First-principles data

Crystal & Symmetry & Case & experiment & Theory & Remark & Result \\
\hline
tetragonal Ta$_2$Si(1 1 1) surface & I4/mcm & - & - & r²SCAN & - & surface energy 2.75 J/m2 \\
α-Al$_2$O$_3$ & - & - & volume 8.47 Å³/atom (300 K, diffraction) & HSE06 & - & volume 8.5 Å³/atom \\
Cr5S8 & C2/m & - & - & r²SCAN & - & bulk modulus 70 GPa \\
double perovskite Mn$_2$FeSbO$_6$ & - & - & - & r²SCAN & - & energy of formation -1.74 eV/atom \\
orthorhombic CaTi$_2$SnO$_6$ & Pmc2$_1$ & - & - & r²SCAN & - & bulk modulus 121 GPa \\
orthorhombic ordered In$_{0.5}$Al$_{0.5}$N & Pna2$_1$ & - & - & derived from G0W0 from HSE06 & - & widening of HSE06's gap by G0W0 0.60 eV \\
rhombohedral Li$_4$Mn$_3$O$_8$ & R-3m & - & - & the RPA on the spins' coupling (on r²SCAN+U's orbitals) & too small to rank the orders & lead of parallel spins by the RPA 2 meV per magnetic atom \\
defect chalcopyrite HgGa$_2$Se$_4$ & I-4 & - & bulk modulus 39 GPa (powder, high-pressure XRD to 13.2 GPa in methanol-ethanol) & AFQMC on the volume (with the RPA's size correction) & - & bulk modulus by AFQMC 44.5 GPa; volume by AFQMC 25.23 Å³ per atom; correction by AFQMC to the volume -3.5 % \\
tetragonal LiSc$_4$O$_5$(1 1 0) surface & I4/m & - & - & r²SCAN & - & work function 2.67 eV \\
trigonal CaMg$_2$As$_2$ & P-3m1 & - & - & r²SCAN & - & bulk modulus 55 GPa \\
orthorhombic Ti$_8$Rh$_7$Al$_{15}$ & Imm2 & - & - & r²SCAN & - & volume 15.0 Å³/atom \\
orthorhombic Gd$_3$RuO$_7$ & Cmcm & - & - & r²SCAN & - & density 7.90 g/cm³; energy above competing phases -9 meV/atom; cohesive energy 6.44 eV/atom \\
FeCo & R-3m & (01-12) surface & - & r²SCAN & - & work function 5.11 eV \\
α-KAlH$_4$ & - & - & formation enthalpy -183.7 kJ/mol (single crystal, 298 K) & the RPA on formation and cohesion (on r²SCAN's orbitals) & - & formation energy by the RPA -0.30 eV per atom \\
PbTi3O7 & P21/m & - & - & r²SCAN & - & Debye mean of the sound speeds 3.96 km/s; highest sound speed in any direction 7.43 km/s; lowest sound speed in any direction 3.14 km/s; acoustic impedance of a polycrystal 37.8 MRayl; least lattice thermal conductivity at 300 K by Cahill's model 1.19 W/(m K) \\
SnTe & Pnma & - & SnTe (Fm-3m): volume 31.45 Å³/atom (diffraction) & r²SCAN+rVV10 & - & volume 32.4 Å³/atom \\